{"formula": "Ga1 Ti3", "sg": "#139", "case": "(001) in-plane biaxial strain of +1%", "xc": "LDA", "N(E) within ~0.2 eV of E_F [states/eV per atom]": 0.983, "mean magnitude of the group velocity on the Fermi surface [10⁵ m/s]": 2.453}
{"formula": "Ge1 Mg6 O8", "sg": "#225", "case": "(001) in-plane biaxial strain of +1.6%", "xc": "PBEsol", "remark": "doubtful", "directionally averaged hole effective mass (harmonic mean) [m_0]": 1.194}
{"formula": "C34H20F4O2", "sg": "P-1", "case": "at 1.5 GPa", "xc": "mBEEF", "remark": "doubtful", "electron band mass [m_0]": 2.25}
{"formula": "Hg1 Li1 Pt1 V1", "sg": "#216", "xc": "HSE06", "ρ_calc [g/cm³]": 12.55, "mean NN distance [Å]": 2.691, "unit-cell edge length a [Å]": 6.215, "avg. NN distance at the Hg site (8 neighbors) [Å]": 2.691}
{"formula": "F6 Ga1 In1 Pb1", "sg": "#149", "xc": "SCAN+rVV10", "remark": "doubtful: it includes the strain energy of another functional's geometry", "heat of formation [eV per atom]": -2.46}
{"formula": "Au3 C6 Li1 Na2", "sg": "#155", "xc": "LAK", "atomic volume [Å3/atom]": 19.4}
{"formula": "Ag4 Ba2 S5 Se1 Sn2 Te2", "sg": "#1", "xc": "PET-OMat-S+D3(BJ) (machine-learned potential)", "atomic volume [Å3/atom]": 26.9}
{"formula": "Ga1 In1 S3", "sg": "#169", "case": "(0001) in-plane biaxial strain of +2%", "xc": "WC", "calculated E_g (direct) [eV]": 2.048, "lab value": "unstrained Ga1 In1 S3 (P61): band gap 2.73 eV (imaging spectroscopic ellipsometry)"}